In experiments on AuO2F6 (P-1), a = 4.933, b = 4.973, c = 5.006 Å (diffraction, on the paper's own axes). According to r2SCAN+D3(BJ), alpha-AuO2F6 has an a-axis lattice constant of 4.721 Å, a b-axis lattice constant of 4.963 Å, a c lattice constant of 5.074 Å, a density of 5.053 g cm⁻³, a mean NN distance of 1.751 Å and a shortest O–neighbor distance in the first coordination shell of 1.165 Å.
At the PBE+D3(BJ) level, SbGaSe2Te in Cm, #8 shows a shortest Sb–neighbor distance in the first coordination shell of 2.752 Å and a largest Sb–ligand distance in the first coordination shell of 3.055 Å.
At the rSCAN level, WSi2 in Fm-3m (remark: doubtful: it includes the strain energy of another functional's geometry) shows an E − E(P6222) of 822.1 meV/atom.
At the PET-OMat-S (machine-learned potential) level, PbHgSeTe in R3m, #160 shows a formation energy of -0.3 eV atom⁻¹.